Computed values

Ba3FeC4 (P-1) was studied in GGA-PBEsol, where its volume equals 20.0 Å³/atom.
Within PET-OMat-S (machine-learned potential), SrCaMg4Pt2 (Pm, no. 6) is found to have a volume of 24.1 Å³/atom.
AgHg2GaSeS3 (Cm, no. 8) was studied in PET-OMat-S (machine-learned potential), where its volume equals 25.4 Å³/atom.
Within EAM (force field), CoNi3Cu2 (P3m1) is found to have a volume of 11.2 Å³/atom.
FeB-type HfSi (Pnma) was studied in GGA-PBEsol, where its volume equals 16.7 Å³/atom. Measurements on it find a volume of 16.97 Å³/atom (diffraction).
MoPtPdNi (P4mm, no. 99) was studied in r²SCAN, where its volume equals 14.0 Å³/atom.
Within PET-OMat-S (machine-learned potential), TiAuZn2 (F-43m) is found to have a volume of 15.8 Å³/atom.
Within SevenNet-0 (machine-learned potential), TiTaZnC (R3m, no. 160) is found to have a volume of 14.2 Å³/atom.
Sc2HfZr3Zn6 (I4mm, no. 107) was studied in HSE, where its volume equals 18.5 Å³/atom.
KTlCl4 (I41/a, no. 88) was studied in TM, where its volume equals 29.3 Å³/atom. Measurements on it find a volume of 30.33 Å³/atom (diffraction).
Ni6Au2Sn9Pb3 (Pm, no. 6) was studied in GGA-PBEsol, where its volume equals 20.2 Å³/atom.
Within GGA-PBEsol, Cu4Cd2Ge2SeSTe6 (Cm, no. 8) is found to have a volume of 26.0 Å³/atom.